crystal; space group; system; functional; remark; result; experiment
CaCu5As4; P-3m1; -; PET-MAD-S 1.6 (machine-learned potential); -; average volume per atom 17 Å^3/atom; -
tetragonal Ga7 Pt2 Sc1; I4/mmm, tetragonal; biaxial ε_∥ = +1.2%, (110) plane; DFT (r2SCAN); -; "density of electronic states g(E) within roughly 0.2 eV on either side of the Fermi level 0.253 states/eV per atom; average in-plane stress (tensile positive) 1.802 GPa"; -
tetragonal Al4 Gd2 Pt1 Si2; I4/mmm, tetragonal; -; MS-B86bl; doubtful: it includes the strain energy of another functional's geometry; ΔH_f -0.7 eV per atom; -
triclinic Bi1 Sc1 Te3; P-1, triclinic; -; hybrid DFT (HSE06); -; calculated minimum vertical band gap 1.635 eV; -
orthorhombic Co5 Ir1 Mo2; Amm2, orthorhombic; -; PET-OMat-S (machine-learned potential); -; average volume per atom 12 Å^3/atom; -
In3BN2P2; P3m1; at 3 GPa; AM05; -; average volume per atom 17 Å^3/atom; -
orthorhombic Ca2 Co2 Cu1 O5; Amm2, orthorhombic; biaxial ε_∥ = +2%, (001) plane; DFT (PBEsol); -; average volume per atom 12 Å^3/atom; -
triclinic Fe1 Ni4 Pd4 Pt1 Ti2; P1, triclinic; -; PET-OMat-S (machine-learned potential); -; "G_VRH 82.18 GPa; Young's modulus (Voigt–Reuss–Hill average) 214.2 GPa; Poisson's ratio (Hill) 0.303; longitudinal sound velocity v_l (polycrystalline) 5.320 km s⁻¹; transverse wave speed c_T in a polycrystalline solid 2.828 km s⁻¹; θ_D^el 394.5 K"; -
trigonal Br2 Sn1; P-3m1, trigonal; -; DFT-LDA; -; calculated VBM–CBM gap 1.7 eV; Br2 Sn1 (Pnma): band gap 3.4 eV
B-Ta2O5; -; -; hybrid DFT (HSE06); -; "calculated minimum vertical band gap 4.853 eV; hole effective mass (harmonic mean over directions) 3.590 m0"; Ta2O5 (Amm2): band gap 4.0 eV (powder, diffuse reflectance)
BiN2F5; Immm; -; PET-MAD-S 1.6+D3(BJ) (machine-learned potential); -; ΔH_f -1.5 eV per atom; -
monoclinic Ba1 C1 F1; C2/m, monoclinic; -; hybrid DFT (HSE06); -; calculated minimum vertical band gap 4.768 eV; -